[r2SCAN meta-GGA] lutetium titanium silicide (LuTiSi) [P4/nmm]: atomic volume = 19.4 Å^3/atom
[HSE06 hybrid DFT] Ti3NbN [Pm-3m]: density of states within about 0.4 eV of the Fermi energy = 0.438 states/eV per atom
[DFT (PBEsol)] silver zinc titanium sulfide (Ag₂ZnTiS₄) [I4̄]: me* = 0.78 m₀
[PET-MAD-S 1.6 (machine-learned potential)] PtS [P42/mmc]: atomic volume = 18.6 Å^3/atom [observed: volume = 18.36 Å³/atom (diffraction)]
[HSE06 hybrid DFT] Ti₂CuPd₅ intermetallic [I4/mmm]: density of states within about 0.4 eV of the Fermi energy = 0.247 states/eV per atom, degree of spin polarisation around EF = 64.97 %, maximum local spin moment = 0.718 μB
[DFT (PBEsol)] Li₂AcAlTe₃S [Cm]: formation energy per atom = -1.14 eV atom⁻¹
[r²SCAN+D4] Cu₃AsSe₂S₂ [Cmm2]: formation energy per atom = -0.24 eV atom⁻¹
[BLYP+SOC] Ti₂MoWGe₄Si₄ [C222]: density of states within about 0.4 eV of the Fermi energy = 0.383 states/eV per atom
[WC] CaYCuGa intermetallic [F4̄3m] (remark: without LO-TO splitting): highest-frequency Γ mode without LO–TO splitting = 208 1/cm
[DFT (PBEsol)] cobalt platinum silicide (CoPtSi₄) [P4/mmm] (remark: without LO-TO splitting): highest-frequency Γ mode without LO–TO splitting = 415 1/cm
[SevenNet-0 (machine-learned potential)] Hf₃C₂N [P3̄m1], +5.4% shear, axes [0001] and [11̄00]: E_strained − E_unstrained = 16.89 meV per atom, shear stress component = 8.337 GPa
[r²SCAN+SOC] CaMn2As2 [P-3m1], +3% biaxial strain in the (0001) plane, other dimensions held (remark: not the ground state): density of states within about 0.2 eV of the Fermi energy = 0.209 states/eV per atom, maximum local spin moment = 4.411 μB, magnitude of the largest atomic orbital magnetic moment = 0.005 μB
[WC] InAl3AsBi3 [Amm2], on the lattice of InAl3AsSb3: calculated energy gap = 0.00 eV
[r2SCAN meta-GGA] rubidium calcium cadmium telluride (Rb₂CaCd₂Te₄) [C2/m]: min. optical phonon freq. at Γ (imag. as negative) = 41.74 1/cm, mean clamped-ion dielectric constant = 5.312, zero-frequency electronic refractive index (directional average) = 2.305
[r2SCAN meta-GGA] BaIn₂Ga₂ intermetallic [I4/mmm], at p = 6 GPa: atomic volume = 23.4 Å^3/atom
[PET-OMat-S (machine-learned potential)] Cu₆MgAl intermetallic [Fm3̄m]: atomic volume = 12.8 Å^3/atom
[HSE06 hybrid DFT] strontium palladium lithium nitride (Sr₂PdLiN) [P4/mmm]: bulk modulus B0 = 49 GPa
[optB88-vdW] strontium gold phosphide (Sr₂AuP) [R3m]: G_VRH = 18.14 GPa, modulus of elasticity (Hill average) = 47.07 GPa, elastic tensor component C11 = 61.94 GPa, elastic tensor component C12 = 30.19 GPa, elastic tensor component C13 = 25.53 GPa
[DD-PBE0] yttrium gallium nitride (Y₄GaN₅) [Immm], using the Sc₄GaN₅ cell parameters: calculated energy gap = 0.75 eV
[HSE06 hybrid DFT] wurtzite CdSe [P6₃mc]: min. optical phonon freq. at Γ (imag. as negative) = 36.79 1/cm
[WC] LaPt4Ag [F-43m]: density of states within about 0.2 eV of the Fermi energy = 0.753 states/eV per atom
[DFT-LDA] silver scandium sulfide (AgScS₂) [P3m1]: me* = 0.76 m₀
[PET-OMAD-S (machine-learned potential)] Hf₂CN₄ [P3̄m1]: formation energy per atom = -1.24 eV atom⁻¹
[HSE06 hybrid DFT] BaYAgS₂Se [Cmcm] (remark: without LO-TO splitting): highest-frequency Γ mode without LO–TO splitting = 275 1/cm